DFT results

## Co15RuAl15B (Pc)
r2SCAN meta-GGA results
cell volume per atom: 11.2 Å3/atom

## MgAlVO4 (Imma)
r2SCAN meta-GGA results
cell volume per atom: 10.1 Å3/atom

## Pb3CdI8 (P63mc)
HSE06+D3 results
cell volume per atom: 38.9 Å3/atom

## triclinic CdAl₃PbAs₅ (#1)
r2SCAN meta-GGA results
cell volume per atom: 25.4 Å3/atom

## tetragonal KNaNi₂Rh₂AlSi₃ (#99)
r²SCAN+rVV10 results
cell volume per atom: 18.0 Å3/atom

## Ca5B3N6 (Im-3m)
r²SCAN+rVV10 results
cell volume per atom: 14.0 Å3/atom

## orthorhombic AgAlTeSe (#24)
r²SCAN+rVV10 results
cell volume per atom: 27.2 Å3/atom

## trigonal Ge₄Te₅ (#164)
r²SCAN+rVV10 results
cell volume per atom: 27.2 Å3/atom

## monoclinic EuHg₇GaP₁₅ (#8)
r²SCAN+rVV10 results
cell volume per atom: 21.4 Å3/atom

## hexagonal BaIn₂P₂ (#194)
r²SCAN+rVV10 results
cell volume per atom: 27.8 Å3/atom
experimental value: BaIn2P2 (P21/m): volume = 26.92 Å³/atom (90 K, diffraction)

## monoclinic AgBi₂Te₄ (#12)
r2SCAN meta-GGA results
cell volume per atom: 32.8 Å3/atom

## tetragonal LiBaAl₃N₄ (#84)
r²SCAN+rVV10 results
cell volume per atom: 12.0 Å3/atom